Computed values

## LiPd2Ag3 [P4/mmm]
r2SCAN results
heat of formation: -0.15 eV atom⁻¹

## MgZnS2 [Pna2_1, no. 33], (010) surface plane
the study of adsorption in HSE06+D4 (starting from r²SCAN+rVV10's structures) results
E_ads(O) from HSE06+D4: 1.81 eV
E_ads(S) from HSE06+D4: 0.60 eV
ΔE_O* − ΔE_S* at the HSE06-D4 level: 1.211 eV

## Nb3Mo3Al2 [R32, no. 155], (01-11) surface plane
r2SCAN results
surface energy γ: 2.66 J m-2

## Hf3SiO8 [I-42m, no. 121]
r²SCAN+rVV10 results
average volume per atom: 10.5 Å^3/atom

## Mn8CoNi9Al18 [C2/m, no. 12], (10-1) surface plane
r2SCAN results
vacuum work function: 4.51 eV

## NaYI4 [P2/m], (100) surface
r2SCAN results
surface energy γ: 0.02 J m-2

## monoclinic GaTe
HSE06+D3 results
average volume per atom: 28.5 Å^3/atom
measured: volume 29.94 Å³/atom (diffraction)

## paracostibite (CoSbS), V_Sb^× center, Sb-rich chemical potentials
r²SCAN+rVV10 results
E_f: 2.78 eV

## brannerite-type MgV2O6 [C2/m, no. 12]
r2SCAN results
B_0: 59 GPa

## Sr2La2O5 [Cmce, no. 64]
PBEsol, at the ground state's structure results
estimated energy separation from the Ce³⁺ 5d state to the conduction band minimum: 0.29 eV

## Ca2Mn(PO4)2·2H2O [P-1, no. 2]
r²SCAN+U+rVV10 results
largest atomic magnetic moment: 4.26 μB
saturation magnetisation μ_0M_s: 0.00 T
energy change from FM to the most stable non-FM ordering: -1 meV per magnetic atom

## Ag2TiO3 [C2/m]
HSE06 results
computed electronic band gap: 2.42 eV

## BiSb3Te6 [Cm, no. 8]
the study of doping limits (r²SCAN+rVV10, against HSE06's band edges) results
lowest Fermi level attainable by p-type doping, referenced to the VBM: -0.42 eV
depth of the n-type pinning level below the bottom of the conduction band: 0.16 eV

## D8₈ Mn5Si3
r²SCAN+rVV10 results
largest atomic magnetic moment: 3.24 μB
saturation magnetisation μ_0M_s: 1.62 T
Fermi-level spin polarization magnitude: 10 %
energy change from FM to the most stable non-FM ordering: 88 meV per magnetic atom
measured: ordered moment 2.3 μB (for Mn, the largest of the sites' moments)

## Ho3CoSi2 [Pnma, no. 62]
r2SCAN results
remark: 4f moments left out
net magnetic moment μ: 0.02 μ_B/atom

## HgBiAs [C2/m, no. 12]
r²SCAN+rVV10 results
average volume per atom: 26.4 Å^3/atom